With SevenNet-0 (machine-learned potential), we obtain for hexagonal YAgPb (P6<sub>3</sub>/mmc) (remark: doubtful: it relaxed to a cell whose proportions differ from the given one's by over 8%) a volume of 25 Å3/atom.
With PBEsol+D3, we obtain for ilmenite-type zinc metasilicate (+1% biaxial strain in the (10-10) plane) a m<sub>e</sub>* of 0.34 m₀.
Calculations on tetragonal MnAuLi (I4mm) (on the lattice of MnAuAg) with LDA yield a magnetization M of 1.4 μB per atom.
Calculations on rhombohedral carbon dioxide (R-3m) with rVV10 (remark: doubtful: two programs disagree under rVV10) yield a volume of 14 Å3/atom. As measured, CO2 (Pa-3) has a volume of 14.82 Å³/atom (150 K, diffraction).